DFT results

crystal	space group	functional	cell volume per atom [Å3/atom]	experimental value
C12H17FN2O3	P-1	r2SCAN+rVV10	8.4	-
CdMg3Ba2	P63/mmc	r2SCAN meta-GGA	32.3	-
C8H10Mn3N8O10	P21/c	r2SCAN+rVV10	9.9	-
PdNi3La2P4	P-4m2	r2SCAN meta-GGA	16.1	-
Rb2NaDyF6	Fm-3m	r2SCAN meta-GGA	17.2	-
4Hc-TaSe2	P63mc	r2SCAN+rVV10	22.3	volume 21.75 Å³/atom (diffraction)
C17H18N4S	P-1	r2SCAN+rVV10	9.5	-
Cm2S3	Pnma	r2SCAN meta-GGA	23.0	-
Sn2ZrCu2S5	C2/m	r2SCAN meta-GGA	20.6	-
Sn3CaBa	P42/mmc	r2SCAN meta-GGA	33.0	Sn3CaBa (Cmce): volume 32.46 Å³/atom (293 K, diffraction)
Mg3VH7	P63/mmc	r2SCAN meta-GGA	9.7	-
Ce2OC2N4	C2/c	r2SCAN meta-GGA	13.5	-
Cu2Pt9Ni	P4/mmm	r2SCAN meta-GGA	14.4	-
ZnCdAg2F8	P-1	r2SCAN meta-GGA	14.1	-
Cu2Si	C2/m	r2SCAN meta-GGA	12.2	-
FeMn2GeC	C2/m	r2SCAN meta-GGA	12.3	-
Ga3AsSe3	Cm	r2SCAN+rVV10	24.1	-
Cs3RbZn2Cl8	P-3m1	r2SCAN+rVV10	33.7	-
Pd3RhB2	Pm	r2SCAN meta-GGA	12.5	-
La3AuS6	P-1	r2SCAN+rVV10	25.6	-
GaCuMg	Pnma	r2SCAN meta-GGA	15.8	-
Ti3HfCN3	Pm-3m	r2SCAN meta-GGA	10.2	-
ZrMnSe3	C2/m	r2SCAN meta-GGA	24.4	-
PaCuTl2Se4	P2/m	r2SCAN+rVV10	26.1	-
Ni6Sr3Sb4P2	Immm	r2SCAN meta-GGA	19.3	-
TbYSi2O7	C2	r2SCAN meta-GGA	13.1	-
C10H11NO4S	P-1	r2SCAN+rVV10	9.8	-
Zn2NpO10P2	C2/m	r2SCAN meta-GGA	12.7	-
RhPt2Zn6	C2/m	r2SCAN meta-GGA	14.0	-
GaAuLa	P-6m2	r2SCAN meta-GGA	23.6	-
Mn5NbTi4	P4/mmm	r2SCAN meta-GGA	13.9	-
Rh2TbGe2	I4/mmm	r2SCAN meta-GGA	17.4	volume 17.43 Å³/atom (diffraction)